Computed values

zincblende GaN [F-43m]
functional: AM05
bulk elastic modulus: 186 GPa
measured: GaN (4-coordinated): bulk modulus 189 GPa

Mg2ZnO3 [P-6m2], +0.5% equibiaxial strain in (0001)
functional: DFT-PBE
atomic volume: 12 Å^3/atom

Pt2Pd2GeSi [Cm], +1.2% uniaxial strain along [010]
functional: DFT-PBEsol
atomic volume: 16 Å^3/atom

ReSSe [P3m1]
functional: DFT (LDA)
remark: doubtful: it includes the strain energy of another functional's geometry
formation energy from the elements: -0.3 eV per atom

B6N5P [Cm], +2% biaxial strain in (010), no Poisson relaxation
functional: DFT-r2SCAN
m_e*: 0.47 m_e

Pb9Si2C5 [Pm]
functional: DFT-PBEsol
formation energy from the elements: 0.8 eV per atom

GeO2 [Pccn]
functional: DFT-r2SCAN
mass density: 3.606 g/cc
mean NN distance: 1.727 Å
a: 4.972 Å
lattice parameter b: 8.772 Å
cell length c: 8.838 Å
average nearest-neighbor distance at the 4-coordinate Ge site: 1.734 Å
measured: GeO2 (phase not stated): density 4.228 g/cm³ (given as specific gravity)

ordered Cd0.5Zn0.5S [P3m1]
functional: DFT-PBEsol
atomic volume: 22 Å^3/atom

Ni [P6_3/mmc]
functional: DFT-PBE
magnetic moment per atom: 0.6 μB/atom
measured: Ni (Fm-3m): saturation moment per atom 0.616 μB (extrapolated to 0 K)

ZrSi3Ge4 [Cm]
functional: PET-MAD-S 1.6 (machine-learned potential)
minimum optical phonon frequency ω_min at the Γ point (imaginary modes negative): 84.99 cm⁻¹

NaMnO2 [P2/c], -2.4% equibiaxial strain in (010)
functional: DFT-PBEsol
magnetic moment per atom: 0.0 μB/atom

Hf3S4Se2 [Cm], -1% equibiaxial strain in (010)
functional: PBE+D3(BJ)
maximum distance from S to its first-shell neighbors: 2.546 Å
out-of-plane strain ε_⊥ for the (010) orientation: 0.264 %

CoPtCu6 [P-6m2]
functional: r2SCAN+rVV10
electronic density of states near the Fermi level (within about 0.2 eV): 0.481 states/eV per atom
spin polarization P close to the Fermi level: -37.29 %
maximum local spin moment: 1.895 Bohr magnetons

CaMg2Bi2 [P-3m1]
functional: PBEsol+D3(BJ)-ATM
elastic constant C13: 24.39 GPa
elastic constant C33: 67.65 GPa
elastic constant C44: 30.00 GPa
ν_H: 0.243
polycrystalline longitudinal elastic wave velocity v_l: 3.593 km s⁻¹
transverse elastic wave velocity in the polycrystal: 2.093 km s⁻¹

TiSi2O6 [C2]
functional: DFT-PBE
a: 9.473 Å
lattice parameter b: 5.050 Å
cell length c: 5.764 Å
mass density: 2.410 g/cc
mean NN distance: 1.653 Å
lattice angle β of the conventional cell: 91.17 deg

scheelite SrWO4, -4.5% equibiaxial strain in (001)
functional: DFT-PBEsol
atomic volume: 14 Å^3/atom

ordered W0.5Mo0.5S2 [P-6m2], +1.5% equibiaxial strain in (0001)
functional: r2SCAN+rVV10
atomic volume: 19 Å^3/atom

phoenicochroite (CrPb2O5), uniaxially strained by +1.6% along [100]
functional: DFT-PBEsol
E_strain: 0.836 meV/atom
uniaxial normal stress (compression negative): 1.047 GPa

MnCo2Au [Pmm2]
functional: LDA (VWN)
magnetic moment per atom: 1.7 μB/atom

ordered PbSi1.5Ge1.5C [R3m]
functional: DFT-PBE
atomic volume: 20 Å^3/atom

rocksalt CaSe [Fm-3m]
functional: HSE06+D3(BJ)
calculated band gap: 3.1 eV
measured: band gap 3.85 eV (NaCl type, single crystal, 2 K, indirect, X conduction band to Γ valence band)

Y2Ge2Te5 [P3m1], P3m1-ordered, unlike-pair fraction 36%
functional: optB88-vdW
electronic density of states near the Fermi level (within about 0.4 eV): 0.213 states/eV per atom

LiNbO3 [Pm-3m]
functional: AM05
atomic volume: 12 Å^3/atom
measured: LiNbO3 (R3c): volume 10.62 Å³/atom (diffraction)

hexagonal WO3 [P6/mmm], strained +3% in shear between [11-20] and [1-100]
functional: HSE06@PBE
calculated minimum direct band gap: 2.841 eV
measured: unstrained WO3 (P21/c): smallest direct gap 3.5 eV (direct optical gap, photoelectrochemical)

Mg14SnSb [Amm2], +2.4% equibiaxial strain in (001)
functional: DFT-PBEsol
calculated band gap: 0.0 eV

AgCuAl6 [P4/mmm]
functional: EAM (force field)
Hill shear modulus: 35.05 GPa
VRH-averaged elastic modulus E: 94.49 GPa
elastic constant C11: 151.9 GPa
elastic constant C12: 69.91 GPa
elastic constant C13: 86.94 GPa
elastic constant C33: 140.8 GPa

Ba3ZrTi2O9 [Cmmm]
functional: DFT-PBE
remark: doubtful
m_h* (harmonic average over directions): 1.315 m_e

BaCaHf2O6 [P4/mmm]
functional: vdW-DF-cx
remark: doubtful
m_h* (harmonic average over directions): 1.250 m_e

PtPd2NiGe2 [P-4m2]
functional: DFT-PBEsol
atomic volume: 14 Å^3/atom

YNbO4 [Cmmm]
functional: DFT-PBEsol
m_h* (harmonic average over directions): 2.228 m_e

Ga2AlPAs2 [P3m1], +1.5% equibiaxial strain in (11-20)
functional: DFT-PBEsol
remark: doubtful
static dielectric constant κ: 14

B4 MgO
functional: PBE+D3(BJ)
energy relative to the rock-salt phase: 153.6 meV/atom